crystal; space group; experiment; theory; remark; result
ZnBeO2; I-42d; -; r2SCAN meta-GGA; -; computed minimum direct band gap 3.37 eV
monoclinic Rb4BiAlI10O30; C2, monoclinic; -; r2SCANh; -; "computed minimum direct band gap 4.47 eV; computed band gap including spin-orbit coupling 4.18 eV; crystal density 4.82 g/cm³; formation energy with respect to competing phases 26 meV per atom"
orthorhombic Au2GeO3; P2_12_12_1, orthorhombic; -; HSE06 hybrid DFT; -; computed minimum direct band gap 1.68 eV
orthorhombic AlGaP2S8; P222, orthorhombic; -; HSE06 hybrid DFT; -; "computed minimum direct band gap 3.82 eV; computed band gap including spin-orbit coupling 3.71 eV"
tetragonal HgCuAgGeTe4; I-4, tetragonal; -; HSE06 hybrid DFT; -; "computed minimum direct band gap 0.28 eV; crystal density 6.50 g/cm³; formation energy with respect to competing phases 5 meV per atom"
orthorhombic scandium molybdate; -; -; r2SCAN+U; -; computed minimum direct band gap 4.17 eV
triclinic Rb2Ga2B2P4O18H2; P-1, triclinic; -; HSE06 hybrid DFT; -; computed minimum direct band gap 6.99 eV
LaAg3S3; R-3; -; HSE06 hybrid DFT; -; "computed minimum direct band gap 2.25 eV; computed band gap including spin-orbit coupling 2.23 eV"
tetragonal SnZnK2Se4; I-42m, tetragonal; -; HSE06 hybrid DFT; -; "computed minimum direct band gap 2.80 eV; computed band gap including spin-orbit coupling 2.67 eV"
rhombohedral Ge4Te3Se; R3m, rhombohedral; -; HSE06 hybrid DFT; -; "computed minimum direct band gap 0.49 eV; computed band gap including spin-orbit coupling 0.43 eV"
CrZr2O6; P-1; -; r2SCAN+U; -; computed minimum direct band gap 0.34 eV
Ba5Sb2O2; P4/mmm; -; HSE06 hybrid DFT; -; "computed minimum direct band gap 0.88 eV; computed band gap including spin-orbit coupling 0.69 eV; crystal density 5.30 g/cm³; formation energy with respect to competing phases 35 meV per atom"
K2(NO2)(NO3); Ima2; -; HSE06 hybrid DFT; -; computed minimum direct band gap 4.32 eV
HfSnO4; P2/c; -; HSE06 hybrid DFT; -; computed minimum direct band gap 5.25 eV
cubic Cd3MgO4; Pm-3m, cubic; -; HSE06 hybrid DFT; -; "computed minimum direct band gap 2.89 eV; computed band gap including spin-orbit coupling 1.30 eV; crystal density 7.16 g/cm³; formation energy with respect to competing phases 95 meV per atom"
stannite-type ZnCu2SiTe4; -; band gap 1.47 eV (stannite, 300 K, direct), band gap 1.47 eV (tetragonal); HSE06 hybrid DFT; -; "computed minimum direct band gap 1.16 eV; computed band gap including spin-orbit coupling 0.81 eV"
orthorhombic SnAl2O4; Ama2, orthorhombic; -; HSE06 hybrid DFT; -; computed minimum direct band gap 4.73 eV
tetragonal Sr4As2O; I4/mmm, tetragonal; -; HSE06 hybrid DFT; -; "computed minimum direct band gap 1.91 eV; computed band gap including spin-orbit coupling 1.76 eV"
hexagonal Ga3InSe4; P6_3mc, hexagonal; -; HSE06 hybrid DFT; -; "computed minimum direct band gap 1.68 eV; computed band gap including spin-orbit coupling 1.65 eV"
LiCd2GaS4; Pmn21; -; HSE06 hybrid DFT; -; computed minimum direct band gap 3.16 eV
ternary skutterudite Ge3Ir2S3; -; -; HSE06 hybrid DFT; -; "computed minimum direct band gap 1.83 eV; computed band gap including spin-orbit coupling 1.59 eV"
orthorhombic Rb3OCl; Pnma, orthorhombic; -; HSE06 hybrid DFT; -; computed minimum direct band gap 2.80 eV
cubic BaF2; Fm-3m; smallest direct gap 11.0 eV (far-UV reflectance), band gap 11.0 eV (cubic fluorite); HSE06 hybrid DFT; -; "computed minimum direct band gap 8.95 eV; computed band gap including spin-orbit coupling 8.81 eV"
MgZn2Se3; Cc; -; HSE06 hybrid DFT; -; "computed minimum direct band gap 2.73 eV; computed band gap including spin-orbit coupling 2.60 eV; crystal density 4.48 g/cm³; formation energy with respect to competing phases 11 meV per atom"
In2AsP; P-4m2; -; HSE06 hybrid DFT; -; computed minimum direct band gap 0.89 eV
huntite-type terbium gallium borate; -; -; HSE06 hybrid DFT; 4f levels left out; "computed minimum direct band gap 6.98 eV; computed band gap including spin-orbit coupling 6.70 eV"
tetragonal In3ScS6; I4_1/amd, tetragonal; -; HSE06 hybrid DFT; -; computed minimum direct band gap 1.90 eV
chalcopyrite zinc silicon arsenide; -; smallest direct gap 2.13 eV (chalcopyrite, 298 K), band gap 1.7 eV, density 4.7 g/cm³ (chalcopyrite); HSE06+D3; -; "computed minimum direct band gap 1.70 eV; computed band gap including spin-orbit coupling 1.63 eV; crystal density 4.86 g/cm³; formation energy with respect to competing phases -101 meV per atom"
monoclinic BiY3S6; P2_1/m, monoclinic; -; HSE06 hybrid DFT; -; "computed minimum direct band gap 2.09 eV; computed band gap including spin-orbit coupling 1.76 eV"
tetragonal Sn2ZnMgAs4; I-4, tetragonal; -; r2SCAN+rVV10; -; computed minimum direct band gap 0.63 eV
rhombohedral BiYO3; R3c, rhombohedral; BiYO3 (defective fluorite-type cubic, Fm-3m): smallest direct gap 3.6 eV (film, spectroscopic ellipsometry and optical transmission); HSE06 hybrid DFT; -; computed minimum direct band gap 4.52 eV
orthorhombic SnAg2SeS2; Cmc2_1, orthorhombic; -; HSE06+D3; -; "computed minimum direct band gap 1.15 eV; computed band gap including spin-orbit coupling 1.14 eV; crystal density 5.38 g/cm³; formation energy with respect to competing phases 53 meV per atom"